Calculated properties

When a (010) film of ordered Sn0.5Si0.5O2 (thickness ≈ 9 Å, indexed as {100} in the underlying tetragonal cell, Se substituted for the outermost O) is calculated with GLLB-SC, the theoretical bandgap is 1.43 eV.

We ran DFT-PBEsol on the (110) surface of β-PbLi (Pm-3m) (film 9.9 angstroms in thickness) and found that its nearest-neighbor distance averaged over all atoms is 3.041 Å, its separation of the film's two opposite outermost atomic planes is 7.718 Å and its minimum interatomic distance is 3.036 Å.

We ran DFT-PBE on cuprite-type silver oxide and found that its ρ is 6.906 g/cm3, its nearest-neighbor distance averaged over all atoms is 2.084 Å, its a-axis length is 4.812 Å and its average bond length from Ag to its 2 closest atoms is 2.084 Å. Experimentally, it has a density of 7.14 g/cm³ (298 K) and a = 4.73 Å (cuprite type).

We ran DFT-PBEsol on Ta5NbN3 (Cm) and found that its V/N is 13.1 Å³/atom.

We ran DFT (LDA) on a Pb_Au (q = 0) center in PbAu2 (I4_1/amd) (-0.8% biaxial (001) strain, 24-atom supercell, Pb-rich conditions) (remark: doubtful: it includes the strain energy of another functional's geometry) and found that its formation energy E_f is -0.15 eV.

When cupric oxide (P4_2/mmc) is calculated with DFT-PBE, the V/N is 11.2 Å³/atom. In experiments on CuO (C2/c), the volume is 9.85 Å³/atom (diffraction).

We ran MACE-MPA-0 (machine-learned potential) on a V_O (q = 0) center (next to 2 Sc and 1 Ta) in wolframite-type scandium tantalate (24-atom simulation cell, with respect to the elemental phases) and found that its formation energy E_f is 6.47 eV.

We ran PET-MAD-S 1.6 (machine-learned potential) on rhombohedral Bi (R-3m) and found that its V/N is 36.8 Å³/atom. In experiments on it, the volume is 35.07 Å³/atom (78 K, diffraction).

When a neutral W-on-Se antisite (next to 1 Mo and 2 W) in a sheet of WMo2S2Se4 (27-atom cell) is calculated with revPBE (remark: doubtful), the E_vac − E_F is 4.02 eV.

When Y2Si3N4O3 (P-421m) is calculated with DFT-PBE, the V/N is 12.0 Å³/atom.

When HfWN2 (P-6) is calculated with DFT-PBEsol, the ρ is 14.36 g/cm3, the nearest-neighbor distance averaged over all atoms is 2.106 Å, the a-axis length is 5.183 Å, the c-axis length is 5.821 Å and the average bond length from Hf to its 3 closest atoms is 2.123 Å.

We ran rev-vdW-DF2 on AlNb4C3 MAX phase and found that its DOS within ~0.4 eV of E_F is 0.310 states/eV per atom.